{"formula": "WRe2Os2C", "sg": "P-6m2", "xc": "r2SCAN", "mean atomic volume [Å³/atom]": 13.1}
{"formula": "Ba4CaGe", "sg": "P2_1/m", "xc": "r2SCAN", "mean atomic volume [Å³/atom]": 50.0}
{"formula": "CaZr5C3", "sg": "P1", "xc": "r2SCAN", "mean atomic volume [Å³/atom]": 18.3}
{"formula": "NaSn2As2", "sg": "R-3m", "xc": "rev-vdW-DF2", "mean atomic volume [Å³/atom]": 26.2, "lab value": "volume = 25.55 Å³/atom (diffraction)"}
{"formula": "FrFe2Cl7", "sg": "P2/c", "xc": "r²SCAN+U", "mean atomic volume [Å³/atom]": 27.4}
{"formula": "TlCo2S2", "sg": "I4/mmm", "case": "no spin", "xc": "r2SCAN", "mean atomic volume [Å³/atom]": 17.7, "lab value": "TlCo2S2 (I4/mmm): volume = 18.13 Å³/atom (diffraction)"}
{"formula": "ScGaSiO5", "sg": "C2/m", "xc": "r2SCAN", "mean atomic volume [Å³/atom]": 13.0}
{"formula": "BaSrZrO4", "sg": "C2/m", "xc": "r2SCAN", "mean atomic volume [Å³/atom]": 16.2}
{"formula": "Ti3Cu3Sb4", "sg": "P-3m1", "xc": "r²SCAN+rVV10", "mean atomic volume [Å³/atom]": 19.5}
{"formula": "CuRuO3", "sg": "Im-3", "xc": "r²SCAN+U", "mean atomic volume [Å³/atom]": 10.1}
{"formula": "LaCo4B", "sg": "P6/mmm", "xc": "r2SCAN", "mean atomic volume [Å³/atom]": 12.9}
{"formula": "Ba2Ru2ZnSb4", "sg": "P-4m2", "xc": "r2SCAN", "mean atomic volume [Å³/atom]": 26.7}
{"formula": "Bi2VTe5", "sg": "P-1", "xc": "r²SCAN+rVV10", "mean atomic volume [Å³/atom]": 32.5}
{"formula": "BeTl2GeSb4", "sg": "I-4", "xc": "r2SCAN", "mean atomic volume [Å³/atom]": 30.8}
{"formula": "BaCoPtO4", "sg": "P-1", "xc": "r²SCAN+U", "mean atomic volume [Å³/atom]": 13.8}
{"formula": "Sr3WCr2MnCu2", "sg": "P-3m1", "xc": "r2SCAN", "mean atomic volume [Å³/atom]": 26.9}